Simulation summary

At the DFT-r2SCAN level, TaMoRuCo$_{4}$Rh (Amm2) (-1.5% uniaxial strain along [100]) shows a cell volume per atom of 12.3 A^3/atom. At the DFT-HSE06 level, In$_{2}$Ga$_{3}$Al$_{3}$As$_{8}$ (P3m1) (P3m1 order with 40% unlike pairs) shows a cell volume per atom of 24.2 A^3/atom. According to DFT-r2SCAN, Cu4As6N12O (I-43m) (at 12 GPa) has a cell volume per atom of 11.9 A^3/atom. At the HSE06+D3(BJ) level, YBrClI (P-1) shows an effective mass of electrons of 1.11 m_e. According to rVV10, C$_{6}$Cl$_{2}$As$_{2}$S$_{4}$ (P2$_{1}$/c) has a density of states within about 0.4 eV of the Fermi energy of 0.100 states/eV per atom. At the GAM level, InGaAl3Sb5 (Cm) (-0.8% (001) biaxial strain) shows a calculated band gap of 0.28 eV. According to DFT (LDA), LiHfRhSn (F$\bar{4}$3m) has an E$_{form}$ of -0.78 eV per atom. At the optB88-vdW level, La3FeO6 (Cmc21) (spins alternating (001) planes) shows a total magnetic moment per atom of 0.00 Bohr magnetons per atom. According to OFR2, Rb$_{2}$SnSe$_{2}$O$_{8}$ (R$\bar{3}$m) has an effective mass of electrons of 0.59 m_e. According to rVV10, C4Br4S3 (P-1) (on the lattice of C4Cl4S3) has a lowest optical-branch frequency at the BZ center (negative for an imaginary mode) of 37.30 cm^-1. At the DFT-HSE06 level, Cs$_{3}$NaSe$_{4}$ (Immm) shows a density of 3.795 g/cc, a mean nearest-neighbor separation of 2.947 angstrom, a cell parameter a of 5.570 angstrom, a unit-cell edge length b of 6.039 angstrom, a lattice parameter c of 19.19 angstrom and an average distance from the Se site to its 2 nearest neighbors of 2.658 angstrom. At the WC level, Pd$_{3}$ZnO$_{6}$ (Cmmm) shows a calculated min. direct gap of 0.253 eV. At the SevenNet-l3i5 (machine-learned potential) level, BaNi$_{2}$Ge (P6$_{3}$/mmc) shows a shear modulus (VRH average) of 23.62 GPa, a VRH Young's modulus of 63.67 GPa, a c$_{11}$ of 133.3 GPa, a c$_{12}$ of 63.79 GPa, a c$_{13}$ of 35.89 GPa and a c$_{33}$ of 102.8 GPa. According to DFT-PBEsol, Ga3Sc4BN8 (P3m1) has a cell volume per atom of 12.2 A^3/atom. At the DFT-r2SCAN level, MgAg$_{2}$MnO$_{4}$ (P2/m) (-0.75% biaxial strain in the (001) plane) shows a cell volume per atom of 11.7 A^3/atom. At the DFT-HSE06 level, Cr$_{2}$Ir$_{3}$Pt$_{3}$ (Fmmm) (on the lattice of Cr2Co3Ir3) (remark: doubtful: it relaxed to a cell whose proportions differ from the given one's by over 8%) shows a density of states within about 0.2 eV of the Fermi energy of 0.564 states/eV per atom, a spin polarization near the Fermi level of 45.75 % and a largest atomic spin magnetic moment of 2.973 μ_B. According to rev-vdW-DF2, krypton (R$\bar{3}$m) (at 8 GPa) has an enthalpy difference with respect to fcc of -0.15 meV/atom. According to SevenNet-l3i5 (machine-learned potential), MoAu$_{5}$ (P2/m) has a shear modulus (VRH average) of 15.63 GPa, a VRH Young's modulus of 45.20 GPa, a Poisson's ratio (Voigt–Reuss–Hill average) of 0.446, a longitudinal acoustic velocity (polycrystalline average) of 3.106 km/s, a speed of sound (shear waves, polycrystal) of 0.970 km/s and a Debye temperature (elastic) of 125.5 K. At the PBEsol+U+D4 level, Mg$_{2}$SrUO$_{6}$ (R$\bar{3}$) shows a c$_{33}$ of 236.1 GPa, a c$_{44}$ of 44.84 GPa, a Poisson's ratio (Voigt–Reuss–Hill average) of 0.308, a longitudinal acoustic velocity (polycrystalline average) of 5.930 km/s, a speed of sound (shear waves, polycrystal) of 3.121 km/s and a Debye temperature (elastic) of 434.1 K. At the DFT-PBEsol level, UMn4Al8 (I4/mmm) (remark: doubtful) shows a density of states within about 0.4 eV of the Fermi energy of 1.021 states/eV per atom, a spin polarization near the Fermi level of -27.63 % and a largest atomic spin magnetic moment of 1.947 μ_B. According to r2SCAN-L, LaMn$_{2}$Si$_{2}$N (Cmmm) has a density of states within about 0.4 eV of the Fermi energy of 0.560 states/eV per atom and a largest atomic spin magnetic moment of 2.305 μ_B. According to PET-OMat-S (machine-learned potential), Li$_{2}$NbVTe$_{4}$ (P$\bar{6}$m2) has an E$_{form}$ of -0.61 eV per atom. At the DFT-r2SCAN level, Ru$_{2}$CoNiSi$_{4}$ (Cmmm) (+1.5% biaxial strain in the (010) plane) (remark: doubtful: the average over energy may be far from the value at the Fermi level itself, and can even change the other way) shows a density of states within about 0.2 eV of the Fermi energy of 0.615 states/eV per atom. At the SevenNet-0 (machine-learned potential) level, Ag$_{7}$Pt (C2/m) (remark: without LO-TO splitting) shows a maximum zone-center phonon frequency (no LO-TO splitting) of 162 cm^-1. According to TM, YAg$_{5}$ (C2/m) (remark: doubtful: it includes the strain energy of another functional's geometry) has an E$_{form}$ of -0.08 eV per atom. At the r2SCAN+D3(BJ) level, HfZrW$_{2}$C$_{2}$N$_{2}$ (C2/m) (on the lattice of HfZrTi2C2N2) shows a density of states within about 0.4 eV of the Fermi energy of 0.399 states/eV per atom. At the PET-OMAD-S (machine-learned potential) level, AgAlSiTe$_{2}$Se$_{2}$ (C2) (C2 order with 33% unlike pairs) shows a ΔE relative to the C2 ordered structure (100% unlike pairs) of 30.59 meV/atom. At the DFT-HSE06 level, InGa6P4As3 (R3m) (remark: doubtful: it includes the strain energy of another functional's geometry) shows an E$_{form}$ of -0.45 eV per atom. According to r2SCAN+rVV10, Ge$_{3}$Bi$_{2}$Te$_{6}$ (R3m) (-0.75% uniaxial strain along [11-20]) has a cell volume per atom of 30.4 A^3/atom. Experiment gives unstrained Ge3Bi2Te6 (R3m) a volume of 28.37 Å³/atom (diffraction). According to PET-OMat-S (machine-learned potential), BaCuAg$_{2}$In (I4mm) (+1.5% uniaxial strain along [001]) has a total energy per atom referenced to zero strain of 0.287 meV/atom and a longitudinal stress in uniaxial tension (+) or compression (−) of 0.210 GPa. At the DFT-PBEsol level, Cd$_{2}$HgSSe$_{2}$ (P$\bar{3}$m1) (remark: doubtful: two programs disagree under PBEsol) shows an Im(ñ) at 589 nm of 0.779. According to HSE12s+SOC, YPd$_{2}$Zn$_{3}$ (P6/mmm) has a calculated band gap of 0.00 eV.